Calculated properties

Q: What does GW (G0W0@PBEsol) give for ordered AlP0.25As0.75 in Amm2?
A: The calculated direct band gap is 1.990 eV.

Q: What does GW (G0W0@PBE) give for alpha-zirconium nitride chloride in Pmmn?
A: The calculated direct band gap is 2.960 eV.
When ZrNCl (R-3m) is measured, the smallest direct gap is 3.4 eV (at an unstated temperature, by optical absorption).

Q: What does HSE06 give for a sheet of Mg2SnSe6S?
A: The calculated direct band gap is 2.404 eV.

Q: What does r2SCAN give for BaInAs in P3m1 (on the lattice of SrInAs)?
A: The calculated direct band gap is 0.889 eV.